Compound  Space group  Case  Method  Calculated band-gap energy [eV]  expt.
Hf₂SSe₃  -  ultrathin sheet  HSE06@PBE  1.5  -
Cd₄S₃Se  Amm2, orthorhombic  -  HSE06  1.8  -
Cd₂HgMg₂S₅  R3m, rhombohedral  -1.5% [0001] uniaxial strain  PBEsol  0.8  -
NbO₃Pb  Pm3̄m, cubic  constrained to the PbTiO₃ lattice  r²SCAN  0.0  -
CsCl-type BrCs  -  -  r²SCAN  5.2  band gap = 7.5 eV (mean value)
Nb₂O₈TaTi  Pmmm, orthorhombic  -  AM05  0.0  -
SSeZn₂  R3m, rhombohedral  -  HSE06@PBE  2.6  -
GaInS₂  -  ultrathin sheet  PBE0@PBE  3.6  -
Ga₂P₅Sb₃  R3m, rhombohedral  -  PBE  0.0  -
C₃Si  P3m1, trigonal  -  PBE0  2.9  -
ScAlN2  P3m1  on the lattice of GaAlN2  PBE  3.0  -
MgZnO2  R-3m  -  PBE0@PBE  4.9  Mg0.5Zn0.5O (alloy): band gap = 4.5 eV (film)
Al₂MgO₆Si  P3̄m1, trigonal  biaxial ε∥ = +3%, (0001) plane  r2SCAN0  3.4  -
beta-tridymite O₂Si  -  biaxial ε∥ = +1.6%, (101̄0) plane  PBE  5.1  unstrained O2Si (phase not stated): band gap = 9.0 eV (indirect)
Al₂AsGaP₂  Imm2, orthorhombic  -  PBE0@PBE  2.8  -
C₅Hf₂Zr₃  R3̄m, rhombohedral  constrained to the Hf₂Ta₃C₅ lattice  r2SCAN+rVV10  0.0  -
AlAsInP  Pmm2, orthorhombic  -  PBE+D3(BJ)  1.1  -
O₆PbSb₂  R3̄m, rhombohedral  at 3 GPa  PBEsol  2.3  O6PbSb2 (P-31m): optical gap = 3.54 eV (taking the edge as indirect, at an unstated temperature, by diffuse reflectance, on a powder)
MoO₆W  Pm, monoclinic  shear strain of +0.75% between the [100] and [010] directions  HSE06@PBE  3.0  -
SSeW  -  ultrathin sheet, uniaxial Δa/a0 = +1.5%, with a the shortest lattice vector  WC  1.8  -
TiO2  P42/nmc  at 4 GPa  LAK  3.0  TiO2 (anatase, I41/amd) at ambient pressure: band gap = 3.23 eV
GeSi₃W₂  Amm2, orthorhombic  -  LDA (VWN)  0.0  -
Fe₂SeTe  P3m1, trigonal  -  revPBE  0.0  -
C₅GeSi₆  Cm, monoclinic  at 12 GPa  PBE  0.0  -